GeInSr (space group Pnma, #62), uniaxial [100] strain of +3% by PBE → mean density of states in a window of roughly ±0.4 eV centred on E$_F$ 0.365 states/eV per atom, strain energy E$_s$ 4.729 meV per atom, uniaxial stress (tension positive) 1.657 GPa
Al$_8$Cu$_4$Lu (space group I4/mmm, #139) by rev-vdW-DF2 → mean density of states in a window of roughly ±0.4 eV centred on E$_F$ 0.271 states/eV per atom
H$_3$Ru (space group R$\bar{3}$c, #167) by PBE → mean density of states in a window of roughly ±0.4 eV centred on E$_F$ 0.478 states/eV per atom, spin polarization near the Fermi level -13.17 %, largest on-site spin moment 0.326 μ_B
Co$_9$Ta$_2$W (space group R3m, #160), uniaxial [0001] strain of +1.5% by PBEsol → mean density of states in a window of roughly ±0.4 eV centred on E$_F$ 0.992 states/eV per atom, strain energy E$_s$ 3.548 meV per atom, uniaxial stress (tension positive) 6.700 GPa
L10 MnPd (space group P4/mmm), +5.4% shear strain between [100] and [001] by PBE (remark: doubtful: the run may have ended in a false, metastable or unconverged electronic or spin state) → mean density of states in a window of roughly ±0.4 eV centred on E$_F$ 0.477 states/eV per atom
I$_2$MoP$_2$W (space group Pmc2$_1$, #26), -3% (010) biaxial strain by r²SCAN → mean density of states in a window of roughly ±0.4 eV centred on E$_F$ 0.561 states/eV per atom
STa$_2$Te$_7$W$_2$ (space group Cm, #8) by r²SCAN (remark: doubtful) → mean density of states in a window of roughly ±0.4 eV centred on E$_F$ 0.457 states/eV per atom
Mo$_3$S$_4$Se$_4$Sn (space group Pmm2, #25), -2.25% (010) biaxial strain by GFN1-xTB (tight binding) (remark: doubtful: it relaxed to a cell whose proportions differ from the given one's by over 8%) → mean density of states in a window of roughly ±0.4 eV centred on E$_F$ 0.281 states/eV per atom, strain energy E$_s$ 9.949 meV per atom, mean in-plane normal stress in the tension-positive convention -3.785 GPa
iron triantimonide (space group Im$\bar{3}$, #204) by PBEsol → mean density of states in a window of roughly ±0.4 eV centred on E$_F$ 0.744 states/eV per atom, spin polarization near the Fermi level -59.70 %, Voigt–Reuss–Hill shear modulus 47.85 GPa, Hill-averaged Young's modulus 122.2 GPa, stiffness matrix element C11 188.2 GPa, stiffness matrix element C12 43.12 GPa
O$_4$PbRu (space group Cmmm, #65) by vdW-DF-cx → mean density of states in a window of roughly ±0.4 eV centred on E$_F$ 0.532 states/eV per atom, largest on-site spin moment 1.117 μ_B
Cd$_7$S$_2$Se$_6$Sn (space group P4mm, #99) by rSCAN → mean density of states in a window of roughly ±0.4 eV centred on E$_F$ 0.101 states/eV per atom
Cd$_2$Mg$_2$NiZn (space group F222, #22), uniaxial [100] strain of +1% by vdW-DF2 → mean density of states in a window of roughly ±0.4 eV centred on E$_F$ 0.339 states/eV per atom, strain energy E$_s$ 0.311 meV per atom, uniaxial stress (tension positive) 0.569 GPa
TiIr3O8 (space group Cmmm), +2% uniaxial strain along [001] by PBEsol → mean density of states in a window of roughly ±0.4 eV centred on E$_F$ 0.410 states/eV per atom, strain energy E$_s$ 4.706 meV per atom, uniaxial stress (tension positive) 7.362 GPa
CHf$_2$N (space group C2/m, #12), chemically ordered, R$\bar{3}$m by PBE → mean density of states in a window of roughly ±0.4 eV centred on E$_F$ 0.229 states/eV per atom, ΔE relative to the C2/m configuration -7.308 meV per atom
As$_4$Ba$_2$Fe$_2$OTi$_2$ (space group I4/mmm, #139), +3.6% (001) biaxial strain by PBEsol (remark: doubtful) → mean density of states in a window of roughly ±0.4 eV centred on E$_F$ 0.765 states/eV per atom
Nb$_3$O$_8$Ru (space group Immm, #71) by r²SCAN → mean density of states in a window of roughly ±0.4 eV centred on E$_F$ 0.239 states/eV per atom
CNTa$_2$ (space group Imm2, #44), Imm2 ordering, 75% unlike pairs by PBEsol → mean density of states in a window of roughly ±0.4 eV centred on E$_F$ 0.482 states/eV per atom, ΔE relative to the Imm2 ordered structure (62% unlike pairs) -6.186 meV per atom
AlAs$_3$In$_2$ (space group P$\bar{3}$m1, #164) by PBEsol → mean density of states in a window of roughly ±0.4 eV centred on E$_F$ 0.450 states/eV per atom
ordered NbS$_{1.25}$Se$_{0.75}$ (space group P3m1, #156) by PBE+D3(BJ) (remark: doubtful) → mean density of states in a window of roughly ±0.4 eV centred on E$_F$ 0.696 states/eV per atom
bcc tin (space group Im$\bar{3}$m, #229) by PBEsol → mean density of states in a window of roughly ±0.4 eV centred on E$_F$ 0.571 states/eV per atom
cattierite (cobalt disulfide), AFM, alternating (001) planes by PBEsol → mean density of states in a window of roughly ±0.4 eV centred on E$_F$ 0.755 states/eV per atom, largest on-site spin moment 0.000 μ_B, energy relative to the ferromagnetically initialized state 7.07 meV per Co atom [measured: CoS2 (pyrite, Pa-3): ordered moment 0.9 μB (for Co, 2 K)]
C$_3$HfMoTa (space group C2, #5) by vdW-DF-cx → mean density of states in a window of roughly ±0.4 eV centred on E$_F$ 0.388 states/eV per atom
ordered Si$_{1.5}$Ge$_{0.5}$C (space group P3m1, #156) by GFN1-xTB (tight binding) → mean density of states in a window of roughly ±0.4 eV centred on E$_F$ 0.281 states/eV per atom
ReMo3S8 (space group Pmm2), -3% biaxial strain parallel to (010) by PBE → mean density of states in a window of roughly ±0.4 eV centred on E$_F$ 0.217 states/eV per atom
MgTi4O8 (space group R-3m), +1.6% biaxial strain in the (0001) plane, other dimensions held by r²SCAN → mean density of states in a window of roughly ±0.4 eV centred on E$_F$ 0.331 states/eV per atom, strain energy E$_s$ 6.339 meV per atom, mean in-plane normal stress in the tension-positive convention 5.914 GPa
Ge$_2$Ni$_3$Pt$_5$Si$_6$ (space group Pm, #6) by PBE → mean density of states in a window of roughly ±0.4 eV centred on E$_F$ 0.282 states/eV per atom
AlAsBiP (space group P3m1, #156) by PBE → mean density of states in a window of roughly ±0.4 eV centred on E$_F$ 0.301 states/eV per atom
Al$_2$I$_2$P$_2$Zn (space group R3m, #160), under 3 GPa by r²SCAN+rVV10 → mean density of states in a window of roughly ±0.4 eV centred on E$_F$ 0.344 states/eV per atom
AgAlCu$_2$ (space group Imm2, #44), uniaxial [001] strain of -2.4% by PBEsol → mean density of states in a window of roughly ±0.4 eV centred on E$_F$ 0.292 states/eV per atom, uniaxial stress (tension positive) -0.890 GPa
CNb$_3$S$_2$ (space group P$\bar{3}$m1, #164) by PW91 → mean density of states in a window of roughly ±0.4 eV centred on E$_F$ 0.710 states/eV per atom
O$_8$W$_3$Zr (space group P1, #1) by PBE → mean density of states in a window of roughly ±0.4 eV centred on E$_F$ 0.408 states/eV per atom
Bi$_5$In$_6$Sb (space group Pmm2, #25), -1% (001) biaxial strain by PBE (remark: doubtful) → mean density of states in a window of roughly ±0.4 eV centred on E$_F$ 0.280 states/eV per atom